Calculated properties

Crystal & Symmetry & Case & Functional & Remark & Result & observed \\
\hline
Cd3CaO4 & Cmmm & +0.5% biaxial strain in the (001) plane & PET-MAD-S 1.6 (machine-learned potential) & - & strain-induced change in total energy 0.468 meV/atom; half-trace of the in-plane stress tensor (compression negative) 1.099 GPa & - \\
RuCo6Ag3 & P3m1, #156 & - & optPBE-vdW & - & density of states within about 0.2 eV of the Fermi energy 0.846 states/eV per atom; spin polarization around the Fermi energy -38.92 %; highest spin moment of any atom 1.717 Bohr magnetons & - \\
Xe & Fm-3m, #225 & - & mTASK & doubtful & directionally averaged hole effective mass (harmonic mean) 2.725 m0 & - \\
C6H4BrNO & P2_1/c, #14 & - & r2SCAN+D3(BJ)-ATM & - & theoretical E_gap 2.95 eV & - \\
keatite (SiO2) & - & uniaxial strain ε = +0.75% along [001] & non-SCC DFTB (tight binding) & - & cell volume per atom 13.5 Å³/atom & unstrained SiO2 (P43212): volume 13.22 Å³/atom (293 K, diffraction) \\
Pt4NiHg & P4/mmm & on the lattice of Pt4NiZn & HSEsol & - & net magnetic moment μ 0.31 μB per atom & - \\
Ag3CuSe2 & R32, #155 & - & SevenNet-l3i5 (machine-learned potential) & - & K_0 39 GPa & - \\
ZnIrF6 & R-3 & - & SevenNet-0 (machine-learned potential) & - & C44 20.91 GPa; ν (Hill average) 0.179; polycrystalline longitudinal elastic wave velocity v_l 2.641 km s⁻¹; transverse acoustic velocity v_T in polycrystalline form 1.651 km s⁻¹; Debye characteristic temperature from elastic data 226.6 K & - \\